Computed values

Q: What does GFN1-xTB (tight binding) give for WMoSe4 (P-6m2) (+4.5% biaxial strain in the (0001) plane, other dimensions held)?
A: The lowest optical-branch frequency at the BZ center (negative for an imaginary mode) is 13.61 cm⁻¹.

Task: estimate the PBE result for rhombohedral Bi2LaNd (No. 166) (-1.5% biaxial strain in the (0001) plane).
Answer: a-axis length 4.593 angstrom, unit-cell edge length c 23.35 angstrom, volumetric mass density 8.186 g/cm3, ⟨dNN⟩ 3.279 angstrom, minimum first-shell coordination distance d_min of La 3.309 angstrom and distance from lanthanum to the furthest atom in its first coordination sphere 3.309 angstrom

Task: estimate the PBE+U result for Eu12Co6Pb (Im-3).
Answer: ΔEf 0.08 eV atom⁻¹

Task: estimate the GFN1-xTB (tight binding) result for rhombohedral Co4GeSi3 (No. 146) (at 2.5 GPa).
Answer: mean atomic volume 11.4 Å^3/atom

Q: What does MACE-MPA-0 (machine-learned potential) give for tetragonal BrCs2I5Si (No. 107)?
A: The lowest optical-branch frequency at the BZ center (negative for an imaginary mode) is 13.40 cm⁻¹.

Q: What does r2SCAN+D3(BJ) give for diamond (C) (-0.5% uniaxial strain along [110]) (remark: without LO-TO splitting)?
A: The highest Γ-point phonon frequency is 1344 cm⁻¹.
In the lab, unstrained C (diamond, Fd-3m) shows a highest zone-centre phonon of 1332 cm⁻¹ (single crystal, T2g, Raman).

Q: What does PBE give for β-AlNi (+1% uniaxial strain along [111])?
A: The mean atomic volume is 12.2 Å^3/atom.
As measured, unstrained AlNi (Pm-3m) has a volume of 11.96 Å³/atom (diffraction).

Task: estimate the PBE result for tetragonal NbNi4P4V4 (No. 87).
Answer: maximum local spin moment 0.000 μB

Q: What does revPBE give for tetragonal Cu2FN (No. 115)?
A: The lowest optical-branch frequency at the BZ center (negative for an imaginary mode) is 47.57 cm⁻¹.

Q: What does LDA give for cubic F4InMn (No. 215) (remark: not the ground state)?
A: The net magnetic moment μ is 0.71 μ_B/atom.

Task: estimate the BLYP result for tetragonal Ba2O6SnTi (No. 123).
Answer: mean atomic volume 14.5 Å^3/atom

Q: What does MACE-MPA-0 (machine-learned potential) give for hexagonal Bi3SbZn4 (No. 187)?
A: The mean atomic volume is 24.7 Å^3/atom.

Q: What does PBE+U give for cubic Cu12EuZn (No. 226)?
A: The a-axis length is 11.71 angstrom.

Q: What does PBEsol give for rhombohedral Ge3N8Sn3 (No. 146)?
A: The ΔEf is 0.09 eV atom⁻¹.

Q: What does r2SCAN give for tetragonal C5Si3Ta2 (No. 119) (+1.6% biaxial strain in the (001) plane)?
A: The density of states N(E) averaged over approximately EF ± 0.2 eV is 0.401 states/eV per atom.

Task: estimate the PBE result for a 2D slab of Te2W.
Answer: lowest optical-branch frequency at the BZ center (negative for an imaginary mode) 120.6 cm⁻¹

Q: What does PBE give for a 2D slab of MoReTe4?
A: The density of states N(E) averaged over approximately EF ± 0.2 eV is 0.359 states/eV per atom.

Q: What does PBE give for W3Mn2C (R32)?
A: The ΔEf is 0.05 eV atom⁻¹.

Q: What does PBE give for monoclinic CdMg2Se4Zn (No. 12)?
A: The mean atomic volume is 21.7 Å^3/atom.

Task: estimate the PBE result for orthorhombic NiSi (No. 59).
Answer: volumetric mass density 6.155 g/cm3, ⟨dNN⟩ 2.354 angstrom, a-axis length 3.032 angstrom, b-axis lattice constant 3.275 angstrom, unit-cell edge length c 4.716 angstrom and shortest distance between nickel and a neighbouring atom 2.354 angstrom
In the lab, it shows a = 3.027 Å (powder XRD, on the paper's own axes). In the lab, NiSi (B31 (MnP type), Pnma) shows a density of 5.86 g/cm³.

Task: estimate the WC result for rhombohedral AsGaInP (No. 160) (+1.5% biaxial strain in the (0001) plane) (remark: doubtful: so small a gap may close between the k-points).
Answer: theoretical electronic band gap 0.09 eV

Q: What does PET-MAD-S 1.6 (machine-learned potential) give for trigonal CTa (No. 156) (at 4 GPa)?
A: The mean atomic volume is 13.7 Å^3/atom.
Measurements on CTa (Fm-3m) at ambient pressure find a volume of 11.04 Å³/atom (diffraction).

Q: What does r2SCAN give for monoclinic CuH2NaO2 (No. 5)?
A: The mean atomic volume is 11.1 Å^3/atom.

Task: estimate the PBE+D3(BJ) result for monoclinic NbS4W (No. 8) (+3.6% shear strain between [001] and [010]).
Answer: density of states N(E) averaged over approximately EF ± 0.2 eV 0.453 states/eV per atom, strain energy 6.005 meV/atom and σ_shear 2.971 GPa

Q: What does PBE give for trigonal C5Si4Sn (No. 156) (at 3 GPa)?
A: The mean atomic volume is 11.4 Å^3/atom.

Task: estimate the SevenNet-l3i5 (machine-learned potential) result for CuAlTe2 (I-42d) (-2.4% uniaxial strain along [110]).
Answer: strain energy 3.079 meV/atom and uniaxial normal stress (compression negative) -1.476 GPa

Task: estimate the PBEsol result for rhombohedral Cd5S3Se2 (No. 160) (-0.5% biaxial strain in the (11-20) plane).
Answer: theoretical minimum direct band gap 0.633 eV

Task: estimate the LAK result for a 2D slab of PPbS3.
Answer: ionisation energy 6.49 eV

Task: estimate the PBEsol result for HfSi4C3Ge2 (I-4m2).
Answer: density of states N(E) averaged over approximately EF ± 0.2 eV 0.281 states/eV per atom

Q: What does PET-OMAD-S (machine-learned potential) give for orthorhombic Ge2HfSi2V2Zr (No. 25)?
A: The mean atomic volume is 15.9 Å^3/atom.

Q: What does PBEsol give for monoclinic Ni5Pd3 (No. 6)?
A: The mean atomic volume is 12.2 Å^3/atom.

Q: What does PBEsol give for rhombohedral As2Sn2Sr (No. 166) (+1.6% biaxial strain in the (0001) plane)?
A: The strain energy is 4.337 meV/atom and the mean in-plane normal stress in the tension-positive convention is 1.590 GPa.